Calculated properties

r2SCAN predicts that tetragonal AsTiZr in I4/mmm (15 GPa) has a calculated band gap of 0.00 eV. TASK gives tetragonal Li$_2$MnSe$_4$Sn in I$\bar{4}$ (+1.5% (001) biaxial strain) a largest atomic spin magnetic moment of 4.529 μ_B. PBEsol predicts that trigonal ordered Na$_{0.5}$Li$_{0.5}$BeBi in P$\bar{3}$m1 has a hole effective mass (harmonic mean over directions) of 0.145 m_0, a Voigt–Reuss–Hill shear modulus of 14.25 GPa, a Young's modulus E in the Hill approximation of 37.52 GPa, a single-crystal elastic constant C11 of 102.2 GPa and a single-crystal elastic constant C12 of 22.44 GPa. rev-vdW-DF2 predicts that trigonal PtS$_2$Se$_2$Sn in P$\bar{3}$m1 (-2% (0001) biaxial strain) has a strain energy per atom of 7.478 meV per atom and an avg. in-plane stress (+ = tension) of -2.706 GPa. PET-OMat-S (machine-learned potential) predicts that tetragonal Co$_2$Si$_3$W in P$\bar{4}$m2 has a single-crystal elastic constant C44 of 83.01 GPa, a Poisson's ratio from the Hill-averaged bulk and shear moduli of 0.315, a longitudinal sound speed in the polycrystalline material of 6.305 km s⁻¹, an isotropic aggregate V$_S$ of 3.276 km s⁻¹ and a Debye temperature from elastic constants of 456.5 K. optB88-vdW gives orthorhombic CrIr$_5$ in Cmmm (remark: doubtful: it includes the strain energy of another functional's geometry) a heat of formation of -0.14 eV/atom. AM05 predicts that RhCo2Al4 in R-3m has a heat of formation of -0.61 eV/atom. HSE06 gives orthorhombic Hf$_4$NiZn in Cmmm (remark: without LO-TO splitting) a maximum zone-center phonon frequency (no LO-TO splitting) of 183 cm-1. PBEsol+SOC gives trigonal HfN$_2$Zn in P3m1 (20 GPa) a calculated band gap of 2.16 eV. HSE06 predicts that triclinic Bi$_2$Ca$_2$O$_7$ in P$\bar{1}$ has a calculated band gap of 2.40 eV. SevenNet-0 (machine-learned potential) predicts that VB2 in R-3m (+1.6% uniaxial strain along [0001]) has an atomic volume of 8.6 A^3/atom. As measured, unstrained VB2 (P6/mmm) has a volume of 7.82 Å³/atom (diffraction). r2SCAN gives rhombohedral As$_2$BeCsK$_2$Rb in R3m (remark: without LO-TO splitting) a maximum zone-center phonon frequency (no LO-TO splitting) of 790 cm-1. PBEsol gives hexagonal lutetium monotelluride in P$\bar{6}$m2 (remark: without LO-TO splitting) a maximum zone-center phonon frequency (no LO-TO splitting) of 158 cm-1. HSE06 gives monoclinic potassium silanide in P2$_1$/m a calculated band gap of 2.79 eV. HSE06 gives monoclinic potassium dithiomolybdate in C2/c a calculated direct band gap of 3.260 eV. optPBE-vdW predicts that monoclinic ordered Ga$_{0.2}$Sc$_{0.4}$Al$_{0.4}$N in C2 (remark: doubtful) has a hole effective mass (harmonic mean over directions) of 3.144 m_0. r2SCAN gives Pd5Sn7 in I4mm (-4.5% uniaxial strain along [100], other dimensions held) an average DOS within approximately ±0.4 eV of the Fermi level of 0.327 states/eV per atom, a strain energy per atom of 22.34 meV per atom and an applied uniaxial stress (σ > 0 for tension) of -8.008 GPa. LDA (VWN) gives Ti<sub>2</sub>Ir<sub>2</sub>BiSb in P-4m2 (remark: doubtful) an electron effective mass m* of 0.67 m_0. HSE06 gives orthorhombic IrTi in Cmmm (+0.75% (001) biaxial strain) a calculated band gap of 0.00 eV. Experiment gives unstrained IrTi (phase not stated) a band gap of 0 eV (a metal, no gap). HSE06 gives tetragonal C$_3$Si$_5$ in I$\bar{4}$2m (uniaxial strain ∥ [001]: +3%) a calculated band gap of 0.92 eV. r2SCAN gives orthorhombic Ni$_2$Sc$_2$Zn in Immm an atomic volume of 15.6 A^3/atom. LDA predicts that rhombohedral GaIrMgSr in R3m (cell parameters taken from SrMgNiGa) has a calculated band gap of 0.00 eV. r2SCAN gives triclinic In$_3$PSe$_4$Zn in P1 a calculated band gap of 1.42 eV. MGGAC gives NaCdSb in P63/mmc a hole effective mass (harmonic mean over directions) of 0.178 m_0.